DFT results

CaAl2S4 (Fd-3m) by WC => calculated band gap 2.40 eV [measured: CaAl2S4 (Fddd): band gap = 4.83 eV (single crystal, 13 K, optical absorption)]
LaScO3 (P3m1), pressurized to 6 GPa by GW (G0W0@PBE) (remark: doubtful: the step to a band edge, which was taken from another method's bands, may not hold here) => calculated band gap 5.47 eV [measured: LaScO3 (Pnma) at ambient pressure: band gap = 6.0 eV (onset of optical conductivity)]
WCl6 (Im-3m) by GLLB-SC => calculated band gap 3.24 eV
MgSc (R-3m) by DFT (LDA) => calculated band gap 0.00 eV
ordered ZnS0.75Se0.25 (Pm), uniaxially strained by +1.5% along [001], zero transverse strain by HSE06@PBE => calculated band gap 2.82 eV
ordered W0.5Mo0.5SSe (P-6m2), (0001) in-plane biaxial strain of +3.6% by GFN1-xTB (tight binding) (remark: doubtful: so small a gap may close between the k-points) => calculated band gap 0.06 eV [measured: W0.5Mo0.5SSe (alloy, P63/mmc): optical gap = 1.74 eV (nanostructure, UV-Vis absorbance)]
ordered Sc0.25Ga0.25Al0.5N (Pm), uniaxial strain ε = +2.25% along [010] by hybrid DFT (HSE06) => calculated band gap 4.30 eV
ordered Ge0.875Sn0.125 (P3m1) by B3PW91 (remark: doubtful: the result may have an error that comes from the set-up or the analysis) => calculated band gap 0.00 eV [measured: Ge0.875Sn0.125 (alloy, Fd-3m): band gap = 0.49 eV (film, 4 K, photoluminescence peak)]
GeSi2O6 (C2) by PBEsol+D3(BJ) => calculated band gap 4.71 eV
β-Ge3N4, (0001) in-plane biaxial strain of +1% by r2SCAN+D3(BJ) => calculated band gap 2.00 eV
berlinite AlPO4 (P3_221), pressurized to 10 GPa by RPBE => calculated band gap 6.23 eV [measured: AlPO4 (phase not stated) at ambient pressure: optical gap = 8.1 eV]
Li16Nb2N8O (R-3) by DFT-PBEsol => calculated band gap 3.41 eV
SrAl2HfO6 (I-42m) by DFT (r2SCAN) => calculated band gap 3.71 eV
4H-SiC (P6_3mc) by HSE06@PBE => calculated band gap 3.17 eV [measured: band gap = 3.2 eV (4H, scanning tunnelling spectroscopy)]
ordered Hg0.5Zn0.5S0.5Se0.5 (P3m1), (0001) in-plane biaxial strain of +1.6% by DFT (r2SCAN) => calculated band gap 0.29 eV
TiNiCuAl (P4mm), +2.4% biaxial strain in (001), no Poisson relaxation by DFT (LDA) => calculated band gap 0.00 eV
ZnB4Ge (Pmmm), pressurized to 6 GPa by DFT (LDA) => calculated band gap 0.00 eV
GeSnS2Se2, sheet, +1.2% biaxial strain in its plane by hybrid DFT (HSE06) => calculated band gap 1.03 eV
NaNbO3 (Pna2_1) by DFT (LDA) (remark: doubtful) => calculated band gap 2.66 eV [measured: NaNbO3 (Pbcm): band gap = 3.48 eV]
CdPbTe2 (R3m) by B3LYP => calculated band gap 1.72 eV
Ta3C2 (R3m) by SCAN => calculated band gap 0.00 eV
BaPbSn2O6 (Amm2), (100) in-plane biaxial strain of -1.5% by HSE06@PBE => calculated band gap 2.86 eV
Mg6S4SeTe (P3m1) by HSEsol => calculated band gap 1.96 eV
ordered In0.5Ga0.5AlS3 (Cm) by hybrid DFT (HSE06) => calculated band gap 2.09 eV
2H-Si0.5Ge0.5 by GW (G0W0@PBE) => calculated band gap 0.88 eV [measured: Si0.5Ge0.5 (alloy, amorphous): optical gap = 1.45 eV (film, hydrogenated a-Si,Ge:H, about 50 at.% Ge, glow discharge, Tauc plot)]
CdHgSTe (P3m1), +1.2% uniaxial strain along [0001] by hybrid DFT (HSE06) => calculated band gap 0.33 eV
WC-type NbN, in the WN lattice by DFT (r2SCAN) => calculated band gap 0.00 eV [measured: unstrained NbN (Fm-3m): band gap = 0 eV (a metal, no gap)]
ordered CuGa0.5Al0.5S2 (I-4), +2.25% biaxial strain in (001), no Poisson relaxation by DFT-PBE (remark: doubtful) => calculated band gap 0.82 eV
Ti2V3MoN6 (P3m1), pressurized to 10 GPa by DFT (r2SCAN) => calculated band gap 0.00 eV
HfZrSe4 (P21/m) by DFT-PBEsol => calculated band gap 0.81 eV
zinc-blende ZnS (F-43m) by HSE06@PBE => calculated band gap 3.34 eV [measured: band gap = 3.54 eV (sphalerite, 298 K)]
ordered In0.5Al1.5O3 (R3), (0001) in-plane biaxial strain of +1.2% by PBE+D3 => calculated band gap 3.55 eV